Calculated properties

Formula, Symmetry, Case, Method, Remark, Volume [Å³/atom], experimental value
A15 trivanadium silicide, -, +0.5% axial strain in the [110] direction, r2SCAN, -, 12.8, unstrained V3Si (Pm-3n): volume = 13.15 Å³/atom (diffraction)
Au6CuAl2, "C2/m, #12", -, MACE-MPA-0 (machine-learned potential), -, 16.9, -
ordered Ge0.9Sn0.1, "I-4, #82", -, r2SCAN, -, 24.0, -
Cu4MnTe4, "I-42m, #121", -, HSE06, -, 23.9, -
orthorhombic cesium lead bromide, -, under biaxial strain of -1.5% in the (010) plane, PET-MAD-S 1.6 (machine-learned potential), -, 37.8, "unstrained CsPbBr3 (Pnma): volume = 39.66 Å³/atom (293 K, diffraction)"
Ba2LiAg3Sn4, "P-4m2, #115", -, SCAN, -, 26.3, -
MgMnRu2, R-3m, -, PBEsol, -, 13.3, -
HfZrTiSe6, "P312, #149", under biaxial strain of +0.5% in the (0001) plane, HSE06+D3, -, 24.8, -
Al4N2AsSb, "P3m1, #156", pressure: 5 GPa, PBEsol, -, 15.0, -
AgAl3Bi2Se2, "P-4m2, #115", -, HSE06, -, 28.4, -
MgAu5Ag2, "I4/mmm, #139", under biaxial strain of -1.5% in the (100) plane, PET-OMAD-S (machine-learned potential), -, 16.6, -
ScLiO2, P63/mmc, -, HSE06, -, 12.5, -
Ta4Nb3W, "P4/mmm, #123", -0.8% axial strain in the [100] direction, PET-MAD-S 1.6 (machine-learned potential), -, 17.8, -
La2Ir4GeSi3, P-4m2, -1.2% biaxial strain in the (001) plane, N12, -, 17.1, -
Co5PtNi2, "I4/mmm, #139", -, HSE06, "doubtful: the run may have ended in a false, metastable or unconverged electronic or spin state", 12.3, -
Y3CoZn2, "P4/mmm, #123", -, PBEsol, -, 20.5, -